Calculated properties

When C$_{14}$H$_{16}$Cu$_{2}$N$_{8}$S$_{4}$ [P$\bar{1}$, no. 2] (under 2 GPa) is calculated with rVV10, the mean atomic volume is 9.9 Å^3/atom. As measured, C14H16Cu2N8S4 (P-1) at ambient pressure has a volume of 11.05 Å³/atom (100 K, diffraction).
When W$_{3}$MoSi$_{8}$ [Cmmm, no. 65] (biaxially strained by +1.2% in the (010) plane) is calculated with DFT-PBEsol, the mean atomic volume is 13.6 Å^3/atom.
We ran DFT-PBEsol on MgZr$_{2}$ScRu$_{2}$ [P4mm, no. 99] and found that its mean atomic volume is 18.5 Å^3/atom.
We ran BLYP on HfCuIn [P$\bar{6}$2m, no. 189] (biaxially strained by +1% in the (0001) plane) and found that its mean atomic volume is 19.5 Å^3/atom.
We ran DFT-PBEsol on Cu$_{2}$O [Fm$\bar{3}$m, no. 225] and found that its mean atomic volume is 10.9 Å^3/atom. In experiments on Cu2O (Pn-3m), the volume is 12.97 Å³/atom (diffraction).
When LaYIr$_{2}$Zn [Pmmn, no. 59] is calculated with DFT-PBEsol, the mean atomic volume is 20.4 Å^3/atom.
We ran r2SCAN+D3(BJ) on C13H12N2O2 [P-1] (+2.4% biaxial strain in the (001) plane) and found that its mean atomic volume is 9.5 Å^3/atom. Experimentally, unstrained C13H12N2O2 (P-1) has a volume of 10.06 Å³/atom (298 K, diffraction).
When CoFe$_{6}$Ni$_{7}$ [P4/mmm, no. 123] is calculated with PET-OMat-S (machine-learned potential), the mean atomic volume is 11.1 Å^3/atom.
We ran DFT-r2SCAN on Co$_{2}$HfSi$_{2}$ [I4/mmm, no. 139] and found that its mean atomic volume is 13.0 Å^3/atom.
When C$_{2}$H$_{12}$F$_{6}$N$_{2}$Si [C2/c, no. 15] is calculated with rVV10, the mean atomic volume is 9.3 Å^3/atom.
We ran PET-MAD-S 1.6 (machine-learned potential) on PbZn$_{3}$SSe$_{3}$ [Pmm2, no. 25] (ε_[010] = +1.5%, uniaxial) and found that its mean atomic volume is 25.2 Å^3/atom.
We ran DFT-HSE06 on AlB$_{2}$N$_{2}$P [P3m1, no. 156] and found that its mean atomic volume is 9.4 Å^3/atom.